Computed values

AlB3N4 (space group Pmm2), at 1 GPa | PBE+D3(BJ) | a: 2.635 Å | b lattice parameter: 6.452 Å | c-axis lattice parameter: 4.700 Å | density: 2.399 g/cc | mean NN distance: 1.498 Å
BaCaMg4P4 (space group P2/m) | DFT-r2SCAN | a: 7.305 Å | b lattice parameter: 4.296 Å | c-axis lattice parameter: 7.455 Å | density: 2.829 g/cc | mean NN distance: 2.684 Å | conventional unit cell angle β: 90.28 deg
W2Mo2S3Se5 (space group Cm), +1% biaxial strain in the (100) plane | r2SCAN+D3(BJ) | a: 26.10 Å | b lattice parameter: 3.283 Å | c-axis lattice parameter: 5.686 Å | density: 7.337 g/cc | mean NN distance: 2.462 Å | d_min(S–first shell): 2.409 Å
In3Al2N2P3 (space group R3m), at 2.5 GPa | DFT-PBEsol | a: 3.704 Å | c-axis lattice parameter: 46.71 Å | density: 4.661 g/cc | mean NN distance: 2.198 Å
CV2 (space group P-3m1), +1.5% biaxial strain in the (0001) plane | DFT-PBEsol | a: 2.902 Å | c-axis lattice parameter: 4.448 Å | density: 5.828 g/cc | mean NN distance: 2.017 Å | d_min(C–first shell): 2.017 Å | d_max from C to its first coordination shell: 2.017 Å [observed: unstrained CV2 (Mo2C type, P-3m1): density = 5.75 g/cm³ (x-ray); unstrained CV2 (Mo2C type, pseudohexagonal, P-3m1): a = 2.906, c = 4.597 Å]
Mn6SnGeC2 (space group P4/mmm), -4.5% biaxial strain in the (001) plane | DFT-PBEsol | a: 3.623 Å | c-axis lattice parameter: 7.782 Å | density: 8.861 g/cc | mean NN distance: 1.990 Å | d_min(Mn–first shell): 1.815 Å | d_max from Mn to its first coordination shell: 1.958 Å
Ge3Cl8 (space group P21/c), -0.8% uniaxial strain along [010] | rev-vdW-DF2 | a: 6.909 Å | b lattice parameter: 6.230 Å | c-axis lattice parameter: 13.26 Å | density: 3.129 g/cc | mean NN distance: 2.368 Å | d_min(Ge–first shell): 2.271 Å
Al2NP (space group P-6m2) | PBE+D3(BJ) | a: 3.604 Å | c-axis lattice parameter: 6.838 Å | density: 2.136 g/cc | mean NN distance: 2.081 Å
InGa2Al3Sb6 (space group P31m), -1.2% uniaxial strain along [0001] | DFT-PBE | a: 7.682 Å | c-axis lattice parameter: 7.194 Å | density: 4.813 g/cc | mean NN distance: 2.692 Å | d_min(In–first shell): 2.837 Å | d_max from In to its first coordination shell: 2.837 Å
Y3TlZnP4 (space group P-43m) | DFT-PBE | a: 6.479 Å | density: 4.032 g/cc | mean NN distance: 2.639 Å | d_min(Zn–first shell): 2.496 Å | d_max from Zn to its first coordination shell: 2.496 Å
rhombohedral aluminum carbide, -3% biaxial strain in the (0001) plane | DFT-PBE | a: 3.253 Å | c-axis lattice parameter: 25.35 Å | density: 3.086 g/cc | mean NN distance: 1.948 Å | d_min(C–first shell): 1.912 Å | d_max from C to its first coordination shell: 2.222 Å [observed: unstrained Al4C3 (D71, R-3m): density = 2.95 g/cm³; unstrained Al4C3 (D7_1 type, R-3m): a = 3.33, c = 24.98 Å]
TaNb5N6 (space group P-6m2), at 10 GPa | DFT-PBE | a: 2.952 Å | c-axis lattice parameter: 16.55 Å | density: 9.696 g/cc | mean NN distance: 2.191 Å | d_min(Nb–first shell): 2.189 Å | d_max from Nb to its first coordination shell: 2.201 Å
hcp iridium (space group P6_3/mmc), at 15 GPa | DFT-r2SCAN | a: 2.702 Å | c-axis lattice parameter: 4.379 Å | density: 23.06 g/cc | mean NN distance: 2.688 Å | d_min(Ir–first shell): 2.688 Å | d_max from Ir to its first coordination shell: 2.702 Å [observed: Ir (phase not stated) at ambient pressure: density = 22560 kg/m³ (150 K)]
CuMn2BiSe4 (space group Cm), +2% uniaxial strain along [010] | DFT-PBEsol | a: 13.91 Å | b lattice parameter: 4.202 Å | c-axis lattice parameter: 6.601 Å | density: 6.029 g/cc | mean NN distance: 2.463 Å | d_min(Cu–first shell): 2.402 Å
NbW2MoSe8 (space group Imm2) | PBE+D3(BJ) | a: 3.317 Å | b lattice parameter: 25.24 Å | c-axis lattice parameter: 5.748 Å | density: 8.203 g/cc | mean NN distance: 2.542 Å | d_min(Se–first shell): 2.537 Å
Ge2SiC (space group P3m1), +3% biaxial strain in the (0001) plane | DFT-PBE | a: 3.696 Å | c-axis lattice parameter: 6.020 Å | density: 4.323 g/cc | mean NN distance: 2.153 Å | d_min(Si–first shell): 2.338 Å | d_max from Si to its first coordination shell: 2.434 Å
CrFe2 (space group Fmmm), +0.5% biaxial strain in the (001) plane | DFT-PBEsol | a: 2.874 Å | b lattice parameter: 3.888 Å | c-axis lattice parameter: 11.73 Å | density: 8.297 g/cc | mean NN distance: 2.417 Å | d_min(Cr–first shell): 2.417 Å
LiNbS2 (space group P-6m2), -1.5% biaxial strain in the (0001) plane | DFT-PBEsol | a: 3.237 Å | c-axis lattice parameter: 26.93 Å | density: 4.455 g/cc | mean NN distance: 2.457 Å | d_min(Nb–first shell): 2.456 Å | d_max from Nb to its first coordination shell: 2.525 Å
MgCdTe2 (space group R3m) | DFT-PBE | a: 4.646 Å | c-axis lattice parameter: 45.40 Å | density: 4.602 g/cc | mean NN distance: 2.834 Å
SnGeSi5C5 (space group Cm), +1% biaxial strain in the (001) plane | DFT-r2SCAN | a: 16.87 Å | b lattice parameter: 3.000 Å | c-axis lattice parameter: 10.17 Å | density: 3.178 g/cc | mean NN distance: 1.863 Å | d_min(Si–first shell): 1.751 Å
hafnium indium carbide MAX phase (space group P6_3/mmc), +3% biaxial strain in the (0001) plane | DFT-PBE | a: 3.424 Å | c-axis lattice parameter: 14.66 Å | density: 10.79 g/cc | mean NN distance: 2.523 Å | d_min(C–first shell): 2.308 Å | d_max from C to its first coordination shell: 2.308 Å [observed: unstrained Hf2InC (P63/mmc): a = 3.31 Å (powder, X-ray diffraction), density = 11.57 g/cm³ (theoretical density from lattice parameters)]
ScBN2 (space group Cm) | DFT-PBEsol | a: 24.11 Å | b lattice parameter: 2.807 Å | c-axis lattice parameter: 4.470 Å | density: 3.684 g/cc | mean NN distance: 1.705 Å | conventional unit cell angle β: 92.74 deg
rhombohedral bismuth ferrite (space group R3c), at 7.5 GPa | DFT-PBEsol | a: 5.479 Å | c-axis lattice parameter: 13.17 Å | density: 9.103 g/cc | mean NN distance: 1.995 Å | d_min(Fe–first shell): 1.914 Å | d_max from Fe to its first coordination shell: 2.054 Å [observed: BiFeO3 (rhombohedral R3c) at ambient pressure: density = 8.33 g/cm³ (powder, X-ray density, XRD Rietveld); BiFeO3 (R3c) at ambient pressure: a = 5.58, c = 13.857 Å (powder X-ray diffraction)]
CdCrV3O10 (space group C2/m) | PBE+U | a: 20.96 Å | b lattice parameter: 3.732 Å | c-axis lattice parameter: 12.06 Å | conventional unit cell angle β: 99.90 deg
MgCd3Zn3Se7 (space group R3m), +3% biaxial strain in the (0001) plane | DFT-PBEsol | a: 4.267 Å | c-axis lattice parameter: 70.05 Å | density: 5.010 g/cc | mean NN distance: 2.523 Å | d_min(Cd–first shell): 2.627 Å | d_max from Cd to its first coordination shell: 2.638 Å
MgZnSi2N4 (space group Pc), +1% biaxial strain in the (001) plane | DFT-PBE | a: 5.104 Å | b lattice parameter: 5.345 Å | c-axis lattice parameter: 8.144 Å | density: 3.867 g/cc | mean NN distance: 1.837 Å | d_min(Zn–first shell): 2.069 Å
AlBAs2 (space group I212121), -1% uniaxial strain along [001] | DFT-r2SCAN | a: 5.264 Å | b lattice parameter: 5.373 Å | c-axis lattice parameter: 20.25 Å | density: 4.353 g/cc | mean NN distance: 2.199 Å | d_min(As–first shell): 2.121 Å
PtNiGe (space group Pm), -1% uniaxial strain along [001] | DFT-PBEsol | a: 6.223 Å | b lattice parameter: 3.515 Å | c-axis lattice parameter: 6.317 Å | density: 13.32 g/cc | mean NN distance: 2.374 Å | d_min(Pt–first shell): 2.398 Å
Bi2RuFeO6 (space group R3), -0.5% biaxial strain in the (0001) plane | DFT-PBEsol | a: 5.590 Å | c-axis lattice parameter: 13.41 Å | density: 9.207 g/cc | mean NN distance: 2.065 Å | d_min(Bi–first shell): 2.337 Å | d_max from Bi to its first coordination shell: 2.416 Å
HfW3Mo2N6 (space group P-3m1), +1% biaxial strain in the (0001) plane | DFT-PBEsol | a: 2.883 Å | c-axis lattice parameter: 17.12 Å | density: 13.55 g/cc | mean NN distance: 2.183 Å | d_min(Hf–first shell): 2.262 Å | d_max from Hf to its first coordination shell: 2.262 Å
beta-Fe2PO5, +0.8% uniaxial strain along [001] | DFT-r2SCAN | a: 5.330 Å | c-axis lattice parameter: 12.59 Å | density: 4.137 g/cc | mean NN distance: 1.728 Å | d_min(P–first shell): 1.529 Å | d_max from P to its first coordination shell: 1.529 Å [observed: unstrained Fe2PO5 (β, I41/amd): a = 5.336, c = 12.457 Å; unstrained Fe2PO5 (Pnma): density = 4.18 g/cm³ (single crystal, direct density measurement)]
ordered Sc2Se0.5S2.5, isolated sheet | DFT-PBE | a: 3.534 Å | b lattice parameter: 13.88 Å | mean NN distance: 2.498 Å | thickness between the outermost atoms: 6.298 Å